Compound & Space group & Case & experimental value & Theory & Remark & Result \\
\hline
InSbSe$_{3}$ & No. 36 & atomically thin sheet, 2 ML & bulk InSbSe3 (Pnma): band gap 0.92 eV (optical measurement) & GW (G0W0 from PBEsol) & - & theoretical direct band gap 1.460 eV \\
cubic Laves phase TiCo$_{2}$ & - & - & - & DFT (PBEsol) & - & net magnetization 0.00 μB/atom \\
La$_{6}$Sn$_{2}$NO & No. 225 & phosphorus substituting for nitrogen (PN), substituted fraction x = 1/4 & - & mBEEF & doubtful: it includes the strain energy of another functional's geometry & substitution energy E$_{sub}$ 1.55 eV \\
SrPtCuZn & No. 160 & - & - & HSE12s & doubtful & density of states N(E) averaged over approximately E$_{F}$ ± 0.4 eV 0.320 states/eV per atom \\
In$_{3}$Ga$_{4}$P$_{6}$As & No. 8 & - & - & r2SCAN+D3(BJ) & - & theoretical largest energy gap near the Fermi level 1.368 eV; theoretical energy of the lowest unoccupied state relative to the highest occupied state 1.368 eV \\
NaBa2O6At & Fm-3m & - & - & DFT (PBEsol) & - & VRH shear modulus G 47.78 GPa; VRH-averaged elastic modulus E 119.7 GPa; c$_{11}$ 154.7 GPa; c$_{12}$ 43.36 GPa; c$_{44}$ 43.14 GPa; ν (Hill average) 0.252 \\
NaCl-type BaPo & - & rubidium substituting for barium (RbBa), substituted fraction x = 1/16 & - & r2SCAN+D3(BJ)-ATM & - & substitution energy E$_{sub}$ 2.79 eV \\
MnCoPt6 & P4/mmm & Ga substituting for Co, 1 in 4 & - & r2SCAN meta-GGA & not the ground state & density of states N(E) averaged over approximately E$_{F}$ ± 0.4 eV 0.740 states/eV per atom; electron spin polarization in an energy window around E$_{F}$ -2.76 %; max. atomic spin moment m$_{s}$ 4.176 Bohr magnetons \\
ScAgAl & No. 190 & - & - & r2SCAN+D3(BJ)-ATM & - & mean atomic volume 18.4 Å³ per atom \\
Hf$_{3}$Ti$_{7}$Ga$_{3}$Sb$_{3}$ & No. 189 & germanium substituting for antimony (GeSb), substituted fraction x = 1/6 & - & r2SCAN+SOC & doubtful: it includes the strain energy of another functional's geometry & substitution energy E$_{sub}$ -0.48 eV \\
CaGaAl$_{2}$(001) & No. 62 & thickness t = 5.6 Å & - & DFT (PBEsol) & - & theoretical bandgap 0.00 eV \\
ZrSnS$_{3}$Se & No. 1 & - & - & r2SCAN-L & - & density of states N(E) averaged over approximately E$_{F}$ ± 0.4 eV 0.139 states/eV per atom \\